Crystal; Symmetry; Case; Method; Cell volume per atom [A^3/atom]; experiment
alpha-titanium; -; -; PET-OMat-S (machine-learned potential); 17.3; volume = 17.66 Å³/atom (diffraction)
SnCO4; I-4; -1.2% biaxial strain in the (001) plane; DFT (PBE); 13.1; -
Si₇C₆Ge; R3m; P = 4 GPa; rev-vdW-DF2; 11.6; -
ScInO3; Cm; -; DFT (PBE); 13.0; -
HfSnS4; Cmmm; -; PET-OMat-S (machine-learned potential); 23.4; -
Au2CuSn3; P63/mmc; -2.25% biaxial strain in the (0001) plane; PET-MAD-S 1.6 (machine-learned potential); 21.0; -
disilicon dinitride oxide; Imm2; -; MACE-MPA-0 (machine-learned potential); 12.5; Si2N2O (Cmc21): volume = 11.70 Å³/atom (diffraction)
half-Heusler NiMnSb; -; uniaxial strain ε = +1.2% along [001]; DFT (PBEsol); 16.5; unstrained NiMnSb (F-43m): volume = 17.16 Å³/atom (diffraction)
Ga₄Al₂SbPAs₄; C2; -; GFN1-xTB (tight binding); 23.7; -
HfZrSe₂Te₂; P2/m; uniaxial strain ε = -2.4% along [001]; r²SCAN+D3(BJ); 28.0; -
CaMg₂Bi₂; P-3m1; uniaxial strain ε = -3% along [11-20]; SevenNet-0 (machine-learned potential); 30.7; unstrained CaMg2Bi2 (P-3m1): volume = 29.57 Å³/atom (173 K, diffraction)
TiWAl₂; Pmmm; -; TPSS; 15.5; -